Calculations on WTiCSi (Pmm2) with PET-OMat-S (machine-learned potential) yield an incompressibility of 191 GPa.
Calculations on BaGe2 (P-3m1) with PET-OMAD-S (machine-learned potential) yield an incompressibility of 45 GPa.
With DFT (LDA), we obtain for Li4HI3 (Pm-3m) an incompressibility of 26 GPa.
Measurements on CaSe (Fm-3m) find a bulk modulus of 51 GPa (equation of state). With DFT-PBEsol, we obtain for rock-salt CaSe an incompressibility of 52 GPa.
Calculations on TaTiAl6 (Cmmm) with DFT-PBEsol yield an incompressibility of 126 GPa.
When InN (wurtzite, P63mc) is measured, the bulk modulus is 125.5 GPa (fitted with unusually high pressure derivative 12.7, angle-dispersive X-ray diffraction). Calculations on InN (F-43m) with DFT-PBEsol yield an incompressibility of 135 GPa.
Calculations on MgZnO2 (P3m1) with DFT-PBEsol yield an incompressibility of 132 GPa.
Calculations on CdZnSeTe (P3m1) with DFT-PBEsol yield an incompressibility of 48 GPa.
Calculations on KScTe2 (R-3m) with DFT (LDA) yield an incompressibility of 37 GPa.
When BeO (P63mc) at ambient pressure is measured, the bulk modulus is 224.4 GPa. With DFT-PBEsol, we obtain for wurtzite BeO (at 10 GPa) an incompressibility of 256 GPa.
With PET-MAD-S 1.6 (machine-learned potential), we obtain for AlB2P3 (I-4m2) an incompressibility of 127 GPa.
With PET-MAD-S 1.6 (machine-learned potential), we obtain for HfMo3N4 (P-6m2) an incompressibility of 268 GPa.